First-principles data

(101) CdSbSe2Cl surface (#62) by r2SCAN+rVV10 → ionization potential 6.05 eV
ZrCl (R-3m) by optB86b-vdW → density 4.69 g/cm³, energy above competing phases -32 meV/atom, states at Fermi level 0.26 per eV per atom
ordered Hg0.5Cd0.5S (#156) by r2SCAN → electron-phonon coupling λ with 0.1 holes per atom in r2SCAN 0.20, logarithmic mean energy of the phonons that couple with 0.1 holes per atom in r2SCAN 6.9 meV, superconducting temperature by anisotropic theory with 0.1 holes per atom in r2SCAN 0.0 K, superconducting temperature with 0.1 holes per atom in r2SCAN 0.0 K
TiCr3Mn2B4 (#38) by r2SCAN → density 6.31 g/cm³, energy above competing phases 104 meV/atom, cohesive energy 5.05 eV/atom, states at Fermi level 0.63 per eV per atom
(20-1) InSiS3 surface (#1) by r2SCAN+rVV10 → surface energy 0.54 J/m²
KP (P212121) by r2SCAN's bands fitted to HSE06's (with spin-orbit coupling) → band gap of the bands used, in HSE06 with spin-orbit coupling 1.77 eV
GaSbO4 (#65) by r2SCAN+U → energy of formation -1.89 eV per atom
NiP3 (#204) by r2SCAN → volume 14.8 Å³ per atom [experiment: volume 14.92 Å³/atom (diffraction)]
CrNbO4 (#12) by r2SCAN → calculated band gap 2.30 eV [experiment: CrNbO4 (alloy, P42/mnm): band gap 2.39 eV (UV-vis diffuse reflectance)]
Cs2Cu2Sb2Se5 (P-1) by Boltzmann equation in r2SCAN+rVV10 → mean width of the phonons, as a share of their frequency, at 300 K by the Boltzmann equation in r2SCAN 9.28 %
Zr3S4 (Cmmm), (111) surface by r2SCAN → work function 3.84 eV
CdInPSe (#160) by r2SCAN+rVV10 → net moment 0.00 μB per atom